Calculated properties

gallium nitride, applied [0001]–[1-100] shear of +4.5% / PBEsol on HSE06 bands with spin–orbit coupling / electron mobility averaged over all directions at room temperature: 1719 cm² V⁻¹ s⁻¹ / hole mobility μh at room temperature (averaged over directions): 145.3 cm² V⁻¹ s⁻¹; vs experiment: unstrained GaN (P63mc): electron mobility = 900 cm²/(V s) (bulk material); unstrained GaN (wurtzite, P63mc): hole mobility = 30 cm²/(V s) (300 K)
orthorhombic GeSiO₄ (Cmmm), biaxially strained by -2% in the (001) plane / PBEsol on HSE06 bands with spin–orbit coupling / electron mobility averaged over all directions at room temperature: 369.5 cm² V⁻¹ s⁻¹ / average electron mobility in the strained plane at room temperature: 322.9 cm² V⁻¹ s⁻¹ / μe at room temperature (⊥ strained plane): 462.8 cm² V⁻¹ s⁻¹
monoclinic AlB₂N₃ (Cm), biaxially strained by +1% in the (001) plane / PBEsol on HSE06 bands with spin–orbit coupling / electron mobility averaged over all directions at room temperature: 96.69 cm² V⁻¹ s⁻¹ / average electron mobility in the strained plane at room temperature: 104.3 cm² V⁻¹ s⁻¹ / μe at room temperature (⊥ strained plane): 81.38 cm² V⁻¹ s⁻¹
MgZnO2 (P-4m2) / PBEsol on HSE06 bands with spin–orbit coupling / electron mobility averaged over all directions at room temperature: 217.3 cm² V⁻¹ s⁻¹ / ab-plane electron mobility μe at room temperature: 218.9 cm² V⁻¹ s⁻¹ / 300 K electron mobility along the crystallographic c-axis: 214.0 cm² V⁻¹ s⁻¹
tetragonal Sn₂GeSi₅ (P-42m), +3% uniaxial deformation along [110] / PBEsol on HSE06 bands with spin–orbit coupling / electron mobility averaged over all directions at room temperature: 11310 cm² V⁻¹ s⁻¹ / μe along the stress axis at room temperature: 13370 cm² V⁻¹ s⁻¹ / mean transverse electron mobility (⊥ to the loading axis, 300 K): 10280 cm² V⁻¹ s⁻¹
TiSnS4 (P-3m1) / PBEsol on HSE06 bands with spin–orbit coupling (remark: doubtful) / electron mobility averaged over all directions at room temperature: 16.00 cm² V⁻¹ s⁻¹ / ab-plane electron mobility μe at room temperature: 21.76 cm² V⁻¹ s⁻¹ / 300 K electron mobility along the crystallographic c-axis: 4.491 cm² V⁻¹ s⁻¹ / average electron mobility in the strained plane at room temperature: 21.76 cm² V⁻¹ s⁻¹ / μe at room temperature (⊥ strained plane): 4.491 cm² V⁻¹ s⁻¹ / hole mobility μh at room temperature (averaged over directions): 43.95 cm² V⁻¹ s⁻¹
tetragonal Al₂CS (P-4m2) / PBEsol on HSE06 bands with spin–orbit coupling / electron mobility averaged over all directions at room temperature: 825.9 cm² V⁻¹ s⁻¹ / ab-plane electron mobility μe at room temperature: 817.6 cm² V⁻¹ s⁻¹ / 300 K electron mobility along the crystallographic c-axis: 842.4 cm² V⁻¹ s⁻¹ / hole mobility μh at room temperature (averaged over directions): 167.5 cm² V⁻¹ s⁻¹ / μh,ab (300 K): 112.7 cm² V⁻¹ s⁻¹ / c-axis μp at room temperature: 277.1 cm² V⁻¹ s⁻¹
zinc-blende SiGe, 1.5 GPa / PBEsol on HSE06 bands with spin–orbit coupling / electron mobility averaged over all directions at room temperature: 950.4 cm² V⁻¹ s⁻¹ / hole mobility μh at room temperature (averaged over directions): 1453 cm² V⁻¹ s⁻¹
argutite (germanium dioxide) / PBEsol on HSE06 bands with spin–orbit coupling / electron mobility averaged over all directions at room temperature: 428.6 cm² V⁻¹ s⁻¹ / ab-plane electron mobility μe at room temperature: 375.8 cm² V⁻¹ s⁻¹ / 300 K electron mobility along the crystallographic c-axis: 534.3 cm² V⁻¹ s⁻¹ / μe along the stress axis at room temperature: 375.8 cm² V⁻¹ s⁻¹ / mean transverse electron mobility (⊥ to the loading axis, 300 K): 455.0 cm² V⁻¹ s⁻¹
wurtzite ZnO (P63mc) / PBEsol on HSE06 bands with spin–orbit coupling / electron mobility averaged over all directions at room temperature: 357.0 cm² V⁻¹ s⁻¹ / ab-plane electron mobility μe at room temperature: 385.5 cm² V⁻¹ s⁻¹ / 300 K electron mobility along the crystallographic c-axis: 300.2 cm² V⁻¹ s⁻¹; vs experiment: electron mobility = 200 cm²/(V s) (zincite, lattice mobility), electron mobility = 150 cm²/(V s) (hexagonal, single crystal, 9.3e+16 carriers per cm³, in the basal plane, Hall mobility, hydrothermal, n-type), electron mobility = 170 cm²/(V s) (wurtzite, single crystal, along c, 300 K, Hall mobility)
AlBP2 (R3m) / PBEsol on HSE06 bands with spin–orbit coupling (remark: doubtful) / electron mobility averaged over all directions at room temperature: 541.3 cm² V⁻¹ s⁻¹ / ab-plane electron mobility μe at room temperature: 477.8 cm² V⁻¹ s⁻¹ / 300 K electron mobility along the crystallographic c-axis: 668.3 cm² V⁻¹ s⁻¹ / hole mobility μh at room temperature (averaged over directions): 311.2 cm² V⁻¹ s⁻¹ / μh,ab (300 K): 417.0 cm² V⁻¹ s⁻¹ / c-axis μp at room temperature: 99.67 cm² V⁻¹ s⁻¹
rhombohedral CdGaAsS (R3m), biaxially strained by -1% in the (0001) plane / PBEsol on HSE06 bands with spin–orbit coupling (remark: doubtful) / electron mobility averaged over all directions at room temperature: 2195 cm² V⁻¹ s⁻¹ / average electron mobility in the strained plane at room temperature: 2316 cm² V⁻¹ s⁻¹ / μe at room temperature (⊥ strained plane): 1953 cm² V⁻¹ s⁻¹ / hole mobility μh at room temperature (averaged over directions): 298.4 cm² V⁻¹ s⁻¹ / in-plane averaged hole mobility μh (strained plane, T = 300 K): 416.8 cm² V⁻¹ s⁻¹ / hole mobility perpendicular to the strained plane at room temperature: 61.49 cm² V⁻¹ s⁻¹
orthorhombic MgGa₂PbN₄ (Pmm2) / PBEsol on HSE06 bands with spin–orbit coupling / electron mobility averaged over all directions at room temperature: 1501 cm² V⁻¹ s⁻¹ / hole mobility μh at room temperature (averaged over directions): 21.51 cm² V⁻¹ s⁻¹
ZnSiN2 (I-42d), -0.5% biaxial strain in the (001) plane / PBEsol on HSE06 bands with spin–orbit coupling / electron mobility averaged over all directions at room temperature: 408.2 cm² V⁻¹ s⁻¹ / average electron mobility in the strained plane at room temperature: 460.1 cm² V⁻¹ s⁻¹ / μe at room temperature (⊥ strained plane): 304.3 cm² V⁻¹ s⁻¹ / hole mobility μh at room temperature (averaged over directions): 43.16 cm² V⁻¹ s⁻¹ / in-plane averaged hole mobility μh (strained plane, T = 300 K): 43.98 cm² V⁻¹ s⁻¹ / hole mobility perpendicular to the strained plane at room temperature: 41.52 cm² V⁻¹ s⁻¹
trigonal GaAl₂P₃ (P3m1) / PBEsol on HSE06 bands with spin–orbit coupling / electron mobility averaged over all directions at room temperature: 434.5 cm² V⁻¹ s⁻¹ / ab-plane electron mobility μe at room temperature: 430.3 cm² V⁻¹ s⁻¹ / 300 K electron mobility along the crystallographic c-axis: 443.0 cm² V⁻¹ s⁻¹ / μe along the stress axis at room temperature: 443.0 cm² V⁻¹ s⁻¹ / mean transverse electron mobility (⊥ to the loading axis, 300 K): 430.3 cm² V⁻¹ s⁻¹ / hole mobility μh at room temperature (averaged over directions): 132.4 cm² V⁻¹ s⁻¹
trigonal AlBN₂ (P3m1), 6 GPa / PBEsol on HSE06 bands with spin–orbit coupling / electron mobility averaged over all directions at room temperature: 156.4 cm² V⁻¹ s⁻¹ / ab-plane electron mobility μe at room temperature: 111.8 cm² V⁻¹ s⁻¹ / 300 K electron mobility along the crystallographic c-axis: 245.7 cm² V⁻¹ s⁻¹
cubic LiScPtSn (F-43m), biaxially strained by +3% in the (001) plane / PBEsol on HSE06 bands with spin–orbit coupling / electron mobility averaged over all directions at room temperature: 26.43 cm² V⁻¹ s⁻¹ / average electron mobility in the strained plane at room temperature: 34.31 cm² V⁻¹ s⁻¹ / μe at room temperature (⊥ strained plane): 10.66 cm² V⁻¹ s⁻¹ / hole mobility μh at room temperature (averaged over directions): 155.5 cm² V⁻¹ s⁻¹ / in-plane averaged hole mobility μh (strained plane, T = 300 K): 154.5 cm² V⁻¹ s⁻¹ / hole mobility perpendicular to the strained plane at room temperature: 157.6 cm² V⁻¹ s⁻¹
rhombohedral Ca₂STe (R-3m) / PBEsol on HSE06 bands with spin–orbit coupling / electron mobility averaged over all directions at room temperature: 74.70 cm² V⁻¹ s⁻¹ / ab-plane electron mobility μe at room temperature: 75.47 cm² V⁻¹ s⁻¹ / 300 K electron mobility along the crystallographic c-axis: 73.16 cm² V⁻¹ s⁻¹ / hole mobility μh at room temperature (averaged over directions): 62.41 cm² V⁻¹ s⁻¹ / μh,ab (300 K): 78.77 cm² V⁻¹ s⁻¹ / c-axis μp at room temperature: 29.70 cm² V⁻¹ s⁻¹
trigonal BaInAs (P3m1) / PBEsol on HSE06 bands with spin–orbit coupling / electron mobility averaged over all directions at room temperature: 64.56 cm² V⁻¹ s⁻¹ / ab-plane electron mobility μe at room temperature: 75.44 cm² V⁻¹ s⁻¹ / 300 K electron mobility along the crystallographic c-axis: 42.80 cm² V⁻¹ s⁻¹ / hole mobility μh at room temperature (averaged over directions): 204.6 cm² V⁻¹ s⁻¹ / μh,ab (300 K): 190.4 cm² V⁻¹ s⁻¹ / c-axis μp at room temperature: 232.9 cm² V⁻¹ s⁻¹
tetragonal GaAl₂P₂Sb (I-4m2) / PBEsol on HSE06 bands with spin–orbit coupling / electron mobility averaged over all directions at room temperature: 354.5 cm² V⁻¹ s⁻¹ / ab-plane electron mobility μe at room temperature: 483.5 cm² V⁻¹ s⁻¹ / 300 K electron mobility along the crystallographic c-axis: 96.35 cm² V⁻¹ s⁻¹ / hole mobility μh at room temperature (averaged over directions): 585.6 cm² V⁻¹ s⁻¹ / μh,ab (300 K): 712.7 cm² V⁻¹ s⁻¹ / c-axis μp at room temperature: 331.4 cm² V⁻¹ s⁻¹
4H-SnS2 (P63mc), +3.38% shear strain between [1-100] and [0001] / PBEsol on HSE06 bands with spin–orbit coupling / electron mobility averaged over all directions at room temperature: 87.51 cm² V⁻¹ s⁻¹; vs experiment: unstrained SnS2 (P-3m1): electron mobility = 51.5 cm²/(V s) (295 K, Hall mobility, highest value in a review's table)
tetragonal Al₄P₃As (P-4m2), biaxially strained by -1% in the (001) plane / PBEsol on HSE06 bands with spin–orbit coupling (remark: doubtful) / electron mobility averaged over all directions at room temperature: 685.8 cm² V⁻¹ s⁻¹ / μe at room temperature (⊥ strained plane): 876.0 cm² V⁻¹ s⁻¹ / hole mobility μh at room temperature (averaged over directions): 175.3 cm² V⁻¹ s⁻¹ / in-plane averaged hole mobility μh (strained plane, T = 300 K): 194.1 cm² V⁻¹ s⁻¹ / hole mobility perpendicular to the strained plane at room temperature: 137.8 cm² V⁻¹ s⁻¹
trigonal KGaAsH (P3m1) / PBEsol on HSE06 bands with spin–orbit coupling / electron mobility averaged over all directions at room temperature: 811.5 cm² V⁻¹ s⁻¹ / ab-plane electron mobility μe at room temperature: 1098 cm² V⁻¹ s⁻¹ / 300 K electron mobility along the crystallographic c-axis: 239.5 cm² V⁻¹ s⁻¹ / hole mobility μh at room temperature (averaged over directions): 98.23 cm² V⁻¹ s⁻¹ / μh,ab (300 K): 146.3 cm² V⁻¹ s⁻¹ / c-axis μp at room temperature: 2.047 cm² V⁻¹ s⁻¹
LiSnN (P63mc) / PBEsol on HSE06 bands with spin–orbit coupling / electron mobility averaged over all directions at room temperature: 135.6 cm² V⁻¹ s⁻¹ / ab-plane electron mobility μe at room temperature: 154.1 cm² V⁻¹ s⁻¹ / 300 K electron mobility along the crystallographic c-axis: 98.56 cm² V⁻¹ s⁻¹ / hole mobility μh at room temperature (averaged over directions): 185.6 cm² V⁻¹ s⁻¹ / μh,ab (300 K): 190.6 cm² V⁻¹ s⁻¹ / c-axis μp at room temperature: 175.5 cm² V⁻¹ s⁻¹
BeGeN2 (I-42d), +2.4% biaxial strain in the (001) plane / PBEsol on HSE06 bands with spin–orbit coupling / electron mobility averaged over all directions at room temperature: 683.1 cm² V⁻¹ s⁻¹ / average electron mobility in the strained plane at room temperature: 829.9 cm² V⁻¹ s⁻¹ / μe at room temperature (⊥ strained plane): 389.5 cm² V⁻¹ s⁻¹ / hole mobility μh at room temperature (averaged over directions): 153.5 cm² V⁻¹ s⁻¹ / in-plane averaged hole mobility μh (strained plane, T = 300 K): 134.0 cm² V⁻¹ s⁻¹ / hole mobility perpendicular to the strained plane at room temperature: 192.5 cm² V⁻¹ s⁻¹
orthorhombic Mg₃ZnO₄ (Cmmm), biaxially strained by +3.6% in the (001) plane / PBEsol on HSE06 bands with spin–orbit coupling / electron mobility averaged over all directions at room temperature: 199.2 cm² V⁻¹ s⁻¹ / average electron mobility in the strained plane at room temperature: 203.6 cm² V⁻¹ s⁻¹ / μe at room temperature (⊥ strained plane): 190.4 cm² V⁻¹ s⁻¹
cubic HfAuAl (F-43m), biaxially strained by -0.5% in the (001) plane / PBEsol on HSE06 bands with spin–orbit coupling / electron mobility averaged over all directions at room temperature: 370.1 cm² V⁻¹ s⁻¹ / average electron mobility in the strained plane at room temperature: 362.6 cm² V⁻¹ s⁻¹ / μe at room temperature (⊥ strained plane): 385.2 cm² V⁻¹ s⁻¹
Sr2SSe (P4/mmm), -0.75% biaxial strain in the (110) plane / PBEsol on HSE06 bands with spin–orbit coupling / electron mobility averaged over all directions at room temperature: 50.69 cm² V⁻¹ s⁻¹ / average electron mobility in the strained plane at room temperature: 49.64 cm² V⁻¹ s⁻¹ / μe at room temperature (⊥ strained plane): 52.77 cm² V⁻¹ s⁻¹
hexagonal silicon carbide (P-6m2), -1% uniaxial deformation along [0001] / PBEsol on HSE06 bands with spin–orbit coupling / electron mobility averaged over all directions at room temperature: 253.2 cm² V⁻¹ s⁻¹ / μe along the stress axis at room temperature: 94.29 cm² V⁻¹ s⁻¹ / mean transverse electron mobility (⊥ to the loading axis, 300 K): 332.7 cm² V⁻¹ s⁻¹ / hole mobility μh at room temperature (averaged over directions): 64.43 cm² V⁻¹ s⁻¹ / μp (∥ stress, 300 K): 30.75 cm² V⁻¹ s⁻¹ / mean transverse hole mobility μh (⊥ loading axis, T = 300 K): 81.27 cm² V⁻¹ s⁻¹; vs experiment: SiC (4H, P63mc): electron mobility = 1000 cm²/(V s) (298 K, undoped); unstrained SiC (phase not stated): hole mobility = 40 cm²/(V s) (300 K, drift mobility, purest material)
trigonal GeSi₂ (P3m1), +2.4% uniaxial deformation along [0001] / PBEsol on HSE06 bands with spin–orbit coupling (remark: doubtful) / electron mobility averaged over all directions at room temperature: 683.3 cm² V⁻¹ s⁻¹ / μe along the stress axis at room temperature: 855.1 cm² V⁻¹ s⁻¹ / mean transverse electron mobility (⊥ to the loading axis, 300 K): 597.4 cm² V⁻¹ s⁻¹ / μp (∥ stress, 300 K): 771.1 cm² V⁻¹ s⁻¹
monoclinic Sc₂InAlN₄ (C2/m) / PBEsol on HSE06 bands with spin–orbit coupling / electron mobility averaged over all directions at room temperature: 144.8 cm² V⁻¹ s⁻¹ / μe along the stress axis at room temperature: 131.3 cm² V⁻¹ s⁻¹ / mean transverse electron mobility (⊥ to the loading axis, 300 K): 151.6 cm² V⁻¹ s⁻¹ / μp (∥ stress, 300 K): 152.1 cm² V⁻¹ s⁻¹
trigonal YScInN₃ (P3m1), biaxially strained by -2% in the (0001) plane / PBEsol on HSE06 bands with spin–orbit coupling / electron mobility averaged over all directions at room temperature: 219.1 cm² V⁻¹ s⁻¹ / average electron mobility in the strained plane at room temperature: 230.8 cm² V⁻¹ s⁻¹ / μe at room temperature (⊥ strained plane): 195.7 cm² V⁻¹ s⁻¹ / hole mobility μh at room temperature (averaged over directions): 186.1 cm² V⁻¹ s⁻¹ / in-plane averaged hole mobility μh (strained plane, T = 300 K): 236.1 cm² V⁻¹ s⁻¹ / hole mobility perpendicular to the strained plane at room temperature: 86.28 cm² V⁻¹ s⁻¹